Simulation summary

Formula & Space group & System & Theory & Remark & Result & observed \\
\hline
Co1 Mo4 Ni1 Ru6 & Cm & - & HISS & - & calculated band gap 0.00 eV & - \\
F3 Ga4 N3 & Cm & - & r²SCAN & - & average electron effective mass 0.20 mₑ & - \\
AgCuAu3Sn3 & P3m1 & -1.5% biaxial strain in the (10-10) plane & GGA-PBEsol & - & DOS within ~0.2 eV of E_F 0.393 states/eV per atom; mean in-plane normal stress in the tension-positive convention -1.144 GPa & - \\
Ca3 O14 Sc3 Sn2 Ta1 & P321 & - & HSE06 & - & calculated lowest direct band-gap energy E_dir 4.704 eV; m_h* (harmonic average over directions) 1.679 mₑ & - \\
Br2 Na1 O4 Sb3 & Amm2 & - & LDA & - & average volume per atom 17.3 Å³/atom & - \\
Ag1 Cl3 Sn1 & P1 & - & GGA-PBEsol & - & bulk elastic modulus 13 GPa & - \\
Al1 Fe1 Mg1 Nb1 & F-43m & - & r²SCAN & - & average volume per atom 14.4 Å³/atom & - \\
Cl1 Rh1 Te1 & C2/m & - & SevenNet-l3i5+D3(BJ) (machine-learned potential) & - & average volume per atom 22.5 Å³/atom & - \\
Pt1 S6 Se2 W3 & P3m1 & - & r2SCAN+rVV10 & - & calculated density 7.886 g/cm3; nearest-neighbor distance averaged over all atoms 2.434 angstrom; unit-cell edge length a 3.343 angstrom; c lattice constant 23.86 angstrom; average W-site bond length (6 nearest neighbors) 2.454 angstrom & - \\
Hf2 N1 Zr1 & P4/nmm & - & PET-OMat-S (machine-learned potential) & - & lowest optical phonon frequency at Γ (imaginary shown as negative) 62.81 cm-1 & - \\
As1 Br1 H4 & P4/nmm & in the PH4Br lattice & EV93 & - & average electron effective mass 0.57 mₑ & - \\
In7GaSb8 & P-4m2 & +0.8% uniaxial strain along [110] & GGA-PBEsol & - & average volume per atom 34.0 Å³/atom & - \\
Hf4Ir3Au & Pm & - & GGA-PBEsol & - & DOS within ~0.2 eV of E_F 0.625 states/eV per atom & - \\
C7H5F2NO & P2_1 & at 4 GPa & r2SCAN+D3(BJ) & without LO-TO splitting & highest phonon wavenumber at q = 0 (without LO–TO splitting) 3307 cm-1 & - \\
Co3 Mn1 & P6_3/mmc & in the WCo3 lattice & HSE06 & - & magnetic moment 2.48 μB/atom & unstrained Co0.75Mn0.25 (alloy, Fm-3m): saturation moment per atom = 0.5 μB (magnetisation) \\
S (sulphur) & Cmcm & at 6 GPa & HSE06+D3 & - & calculated lowest direct band-gap energy E_dir 1.484 eV; m_h* (harmonic average over directions) 0.394 mₑ & - \\